Computed values

ZrSi2 [Cmcm], -3% uniaxial strain along [100] | PBEsol | density of states N(E) averaged over approximately EF ± 0.2 eV: 0.211 states/eV per atom | strain energy per atom: 9.566 meV/atom | uniaxial stress (+ tensile, − compressive): -6.261 GPa
Sr2Ge (distrontium germanide) [Fm-3m], uniaxial strain ε = -0.5% along [111] | r2SCAN | volume per atom: 37.2 A^3/atom [expt.: unstrained Sr2Ge (Pnma): volume = 33.67 Å³/atom (diffraction)]
MnFe2Ni [I4/mmm], ε_biax = -1% in the (001) plane | HSE12s (remark: doubtful: it relaxed to a cell whose proportions differ from the given one's by over 8%) | net magnetic moment μ: 2.89 μ_B/atom
PH2F3 [Cmcm] | r2SCAN+D3(BJ) (remark: doubtful: it relaxed to a cell whose proportions differ from the given one's by over 8%) | computed Eg^dir: 7.345 eV
Co2ZnGe2 [P-3m1], at the lattice parameters of Co2SiGe2 | PBEsol | softest optical mode frequency at q = 0 (negative if unstable): 145.3 1/cm
ScHfMo4 [F-43m] | TM | density of states N(E) averaged over approximately EF ± 0.2 eV: 0.746 states/eV per atom
Mg3BN3 (magnesium boron nitride) [P4/mmm] | PET-OMat-S (machine-learned potential) | softest optical mode frequency at q = 0 (negative if unstable): 147.0 1/cm | average lattice thermal conductivity at 300 K: 13.66 W/m-K | lattice thermal conductivity perpendicular to the c axis at 300 K: 15.39 W/m-K | c-axis component of the lattice thermal conductivity tensor at 300 K: 10.21 W/m-K | κl,avg (300 K, no isotope scattering): 14.08 W/m-K
Rb2ThCl4IBr [Cm], at the lattice parameters of Cs2ThCl4IBr | r2SCAN (remark: without LO-TO splitting) | highest-frequency Γ mode without LO–TO splitting: 282 1/cm
Ge5C3 [I-42m] | r2SCAN | ρ: 5.808 g cm⁻³ | average nearest-neighbor distance: 2.056 angstrom | a-axis length: 4.867 angstrom | cell parameter along the c axis: 9.639 angstrom | mean radius of the first coordination shell around the germanium site: 2.108 angstrom
Hg2SnSiBi4 [I-4] | PBEsol | density of states N(E) averaged over approximately EF ± 0.4 eV: 0.223 states/eV per atom
Ga2S2Se [I4_1md] | r2SCAN | a-axis length: 6.903 angstrom | cell parameter along the c axis: 10.48 angstrom | ρ: 3.759 g cm⁻³ | average nearest-neighbor distance: 2.302 angstrom
Ge3Si2C [I-4m2] | PBEsol (remark: without LO-TO splitting) | highest-frequency Γ mode without LO–TO splitting: 536 1/cm
Ga2AlBP4 [Amm2], uniaxial strain ε = -3% along [010] | GFN1-xTB (tight binding) | volume per atom: 19.3 A^3/atom
Ga2Al2PAs3 [Amm2] | PBEsol | volume per atom: 22.1 A^3/atom
Sc3Al2N5 [R-3m], +3% biaxial strain in the (0001) plane | PBEsol | volume per atom: 10.5 A^3/atom
Cd2Zn3S2Te3 [R3m], ε_biax = +2.4% in the (0001) plane | PET-OMat-S+D3(BJ) (machine-learned potential) | volume per atom: 27.8 A^3/atom
CsGaSe2 [C2/c] | PET-OMAD-S (machine-learned potential) | volume per atom: 33.2 A^3/atom
BaOs2O6 [P-31m] | optB86b-vdW | density of states N(E) averaged over approximately EF ± 0.2 eV: 0.565 states/eV per atom
Hf3Se [Cmcm] | r2SCAN | ρ: 12.76 g cm⁻³ | average nearest-neighbor distance: 2.752 angstrom | a-axis length: 3.567 angstrom | b lattice parameter: 10.23 angstrom | cell parameter along the c axis: 8.766 angstrom | mean radius of the first coordination shell around the hafnium site: 3.055 angstrom
NiCo2Si2 [P3m1] | LDA | E_f: -0.49 eV/atom
LiRbNa2Se2 [P4mm] | rSCAN | computed Eg^dir: 2.200 eV
hexagonal tungsten disilicide [P6_222], ε_biax = +2% in the (10-10) plane, all other strains zero | r2SCAN | softest optical mode frequency at q = 0 (negative if unstable): 147.3 1/cm
Mg3Hf4Zr2 [P-1] | PET-MAD-S 1.6 (machine-learned potential) | volume per atom: 22.9 A^3/atom
Y6InSnC2 [Fm-3m] | GAM | density of states N(E) averaged over approximately EF ± 0.2 eV: 0.306 states/eV per atom